Computed values

TbPO4 [I41/amd]; PET-OMat, Reuss's bound at 300 K, on a structure that the potential relaxed and DFT didn't; bulk modulus B: 125 GPa
VOCl [Pmmn, #59]; r2SCAN0; average volume per atom: 17.0 A^3/atom; vs experiment: volume = 16.44 Å³/atom (diffraction)